Simulation summary

HfSe2 (Pnma) by LDA (VWN) (remark: doubtful: the gap is so narrow that the bands may be crossed or inverted) → calculated minimum direct band gap 0.134 eV; vs lab value: HfSe2 (1T, P-3m1): smallest direct gap = 2.02 eV (reflectivity)
GaB3N4 (Imm2) by LDA (remark: doubtful) → directional harmonic mean hole mass ⟨1/mh*⟩⁻¹ 0.756 m_0
FeCo2NiPd (P-1), P-1 site ordering, fraction of unlike pairs = 80% by EAM (force field) → average volume per atom 12 Å³/atom
Mn4Pd3Ni (I4/mmm) by HSE06 → net magnetic moment μ 2.3 μB/atom
BiInTe3 (R3m), with the lattice vectors of BiAsTe3 by HSE06+D3 → calculated Eg 0.2 eV
B2 TiPd, external pressure of 5 GPa by r2SCAN-L → density of states N(E) averaged over approximately EF ± 0.2 eV 1.571 states/eV per atom, ⟨vF⟩ 3.499 10⁵ m/s
GaB4AsSb4 (Cm) by PBEsol → average volume per atom 19 Å³/atom
SbNO (I212121), uniaxially strained by -3% along [001] by PBEsol → calculated Eg 1.0 eV
Co4AuSn5 (P4/mmm) by SevenNet-l3i5 (machine-learned potential) (remark: without LO-TO splitting) → highest-frequency Γ mode without LO–TO splitting 169 cm-1
MgInAlTe4 (I-4) by HSE06 → average volume per atom 34 Å³/atom
Pt2Ag5Au5 (Pmmm), uniaxially strained by -2% along [010] by MACE-MPA-0 (machine-learned potential) → energy relative to the unstrained structure 1.206 meV atom⁻¹, uniaxial stress σ (positive in tension) -1.062 GPa
CePtIn2 (Cmcm) by r²SCAN (remark: doubtful: the cell isn't fully relaxed) → density of states N(E) averaged over approximately EF ± 0.2 eV 0.808 states/eV per atom, spin polarization P close to the Fermi level 21.69 %, largest local magnetic moment (spin contribution) 1.038 μ_B